{"compound": "La4Al3FeO12 (lanthanum aluminum iron oxide)", "space_group": "No. 229", "system": "+2.4% biaxial strain in (001), no Poisson relaxation", "method": "r2SCAN", "largest local magnetic moment (spin contribution) [μB]": 4.103, "energy difference ΔE with respect to the unstrained lattice [meV atom⁻¹]": -39.21, "average in-plane stress (tensile positive) [GPa]": 6.374}
{"compound": "Ba2Cr2O5 (barium chromium oxide)", "space_group": "No. 55", "method": "r2SCAN", "largest local magnetic moment (spin contribution) [μB]": 2.770}
{"compound": "Ni6ZnO8 (nickel zinc oxide)", "space_group": "No. 2", "method": "r2SCAN", "largest local magnetic moment (spin contribution) [μB]": 0.690}
{"compound": "La2CoNbS6 (lanthanum cobalt niobium sulfide)", "space_group": "No. 123", "method": "WC", "remark": "doubtful", "largest local magnetic moment (spin contribution) [μB]": 0.247}
{"compound": "CsFeSnO4", "space_group": "Imm2", "method": "PBE+U", "largest local magnetic moment (spin contribution) [μB]": 4.190}
{"compound": "intermetallic Nb8MnOs6", "space_group": "No. 35", "method": "PBE", "largest local magnetic moment (spin contribution) [μB]": 2.170}
{"compound": "rhombohedral BFO", "system": "P = 4 GPa", "lab value": "BiFeO3 (R3c) at ambient pressure: ordered moment 3.8 μB (for Fe, approximate)", "method": "SCAN", "largest local magnetic moment (spin contribution) [μB]": 3.951}
{"compound": "BaCoGe2O6", "space_group": "C2/c", "method": "r2SCAN", "largest local magnetic moment (spin contribution) [μB]": 2.700}
{"compound": "NbV6Ru6B8", "space_group": "P6/m", "method": "PBE", "largest local magnetic moment (spin contribution) [μB]": 0.000}
{"compound": "La2NiP2Se", "space_group": "No. 187", "method": "PBEsol", "largest local magnetic moment (spin contribution) [μB]": 1.002}
{"compound": "LaGdV2O8 (lanthanum gadolinium vanadium oxide)", "space_group": "No. 119", "system": "in the GdErV2O8 lattice", "method": "PBE", "largest local magnetic moment (spin contribution) [μB]": 6.812}
{"compound": "LuFe2O4 (lutetium iron oxide)", "space_group": "No. 166", "system": "collinear AFM, moments changing sign from one (10-10) plane to the next", "method": "HSEsol", "largest local magnetic moment (spin contribution) [μB]": 3.623}
{"compound": "CuRh2O4 (copper rhodium oxide)", "space_group": "No. 227", "system": "P = 3 GPa", "lab value": "CuRh2O4 (I41/amd): ordered moment 0.56 μB (for Cu, reduced by quantum fluctuations, at 4 K, by neutron diffraction, on a powder)", "method": "PBEsol", "largest local magnetic moment (spin contribution) [μB]": 0.223}
{"compound": "Zn3NiBr8 (zinc nickel bromide)", "system": "atomically thin sheet", "method": "LDA", "largest local magnetic moment (spin contribution) [μB]": 1.357}
{"compound": "cerium tritelluride", "system": "atomically thin sheet, under an in-plane biaxial strain of -2%", "method": "LDA", "largest local magnetic moment (spin contribution) [μB]": 0.665, "energy difference ΔE with respect to the unstrained lattice [meV atom⁻¹]": 13.75, "mean in-plane 2D stress (positive = tensile) [N/m]": -4.792}
{"compound": "HfNb2TiO8 (hafnium niobium titanium oxide)", "space_group": "No. 35", "system": "uniaxial [001] strain of -1.5%", "method": "LDA", "largest local magnetic moment (spin contribution) [μB]": 0.001}
{"compound": "Cu2SbFe3O8", "space_group": "No. 166", "method": "PBE+U", "largest local magnetic moment (spin contribution) [μB]": 4.230}
{"compound": "CuCrO2", "space_group": "C2/m", "system": "+0.5% biaxial strain in the (001) plane", "lab value": "CuCrO2 (R-3m): ordered moment 2.8 μB (for Cr, give or take 0.2, the largest moment of an elliptical helix, at 5 K, by neutron diffraction, on a single crystal)", "method": "mBJ", "largest local magnetic moment (spin contribution) [μB]": 2.719}
{"compound": "Nb2MnFe3Si3 (niobium manganese iron silicide)", "space_group": "No. 46", "method": "PBE", "largest local magnetic moment (spin contribution) [μB]": 2.760}
{"compound": "ilmenite-type MnSnO3", "space_group": "R-3", "system": "at 9 GPa", "method": "PBEsol+U", "largest local magnetic moment (spin contribution) [μB]": 4.607}
{"compound": "MnZnSb2O7", "space_group": "No. 5", "method": "r2SCAN", "largest local magnetic moment (spin contribution) [μB]": 4.538}
{"compound": "sodium iron double tungstate", "space_group": "No. 13", "lab value": "ordered moment 4.5 μB (single crystal, for Fe, 1.6 K, single-crystal neutron diffraction)", "method": "PBE+U", "largest local magnetic moment (spin contribution) [μB]": 4.320}
{"compound": "CdI2-type vanadium dichloride", "method": "rSCAN", "remark": "not the ground state", "largest local magnetic moment (spin contribution) [μB]": 2.564}
{"compound": "MgFe2O4", "space_group": "I41/amd", "lab value": "MgFe2O4 (spinel, Fd-3m): ordered moment 2.48 μB (for Fe, Fe3+ on octahedral B site, 14 mol% Mg on A sites, neutron diffraction)", "method": "PBE", "largest local magnetic moment (spin contribution) [μB]": 3.816}
{"compound": "TaFeSb (tantalum iron antimonide)", "space_group": "No. 216", "system": "in the VFeSb lattice", "method": "PBE", "largest local magnetic moment (spin contribution) [μB]": 0.000}
{"compound": "Sr2TiRuO6 (strontium titanium ruthenium oxide)", "space_group": "No. 123", "method": "HSE06", "largest local magnetic moment (spin contribution) [μB]": 1.129}
{"compound": "Li4MnF7", "space_group": "F-43m", "method": "r2SCAN", "largest local magnetic moment (spin contribution) [μB]": 3.744}
{"compound": "HfNbTi2O8 (hafnium niobium titanium oxide)", "space_group": "No. 35", "method": "HSE06", "largest local magnetic moment (spin contribution) [μB]": 0.541}
{"compound": "NaMnO2", "space_group": "P-1", "system": "+1% uniaxial strain along [001], other dimensions held", "lab value": "unstrained NaMnO2 (P-1): ordered moment 2.92 μB (for Mn, neutron powder diffraction)", "method": "PBE", "largest local magnetic moment (spin contribution) [μB]": 3.069, "energy difference ΔE with respect to the unstrained lattice [meV atom⁻¹]": 0.605, "uniaxial stress σ (positive in tension) [GPa]": 1.674}
{"compound": "TiCrO3 (titanium chromium oxide)", "space_group": "No. 161", "method": "PBEsol", "largest local magnetic moment (spin contribution) [μB]": 1.903}
{"compound": "Zn2MnFeF10 (zinc manganese iron fluoride)", "space_group": "No. 14", "method": "PBE+U", "largest local magnetic moment (spin contribution) [μB]": 4.430}
{"compound": "Mn2InAsO6", "space_group": "No. 63", "method": "r2SCAN", "largest local magnetic moment (spin contribution) [μB]": 4.510}